CsCdPO4 (P21): theory against experiment

Volume: calculated: r2SCAN 17.66 Å³/atom | expt.: 17.27 Å³/atom (100 K, diffraction)